Calculated properties

Formula, Space group, System, Method, Result, experimental value
Nb2Pd, Fmmm, "biaxially strained by +1% in the (100) plane, cell otherwise fixed", HSE06, "density of states within about 0.2 eV of the Fermi level 0.563 states/eV per atom; mean Fermi velocity 6.153 10⁵ m/s; energy relative to the unstrained cell 4.219 meV/atom; mean in-plane stress, positive in tension 3.943 GPa", -
ScTiO, P4/nmm, -, rVV10, density of states within about 0.2 eV of the Fermi level 0.805 states/eV per atom; shear modulus (Hill average) 76.42 GPa; Young's modulus (Hill average) 195.4 GPa; elastic constant C11 232.8 GPa; elastic constant C12 96.09 GPa; elastic constant C13 116.9 GPa, -
Cd2BiSbO6, R-3, -, r²SCAN+D3(BJ), formation energy -1.41 eV/atom, -
beta-gallium(II) sulfide, -, initial space group P63/mmc, r²SCAN+D3(BJ), volume 21.5 Å³/atom, volume 21.57 Å³/atom (diffraction)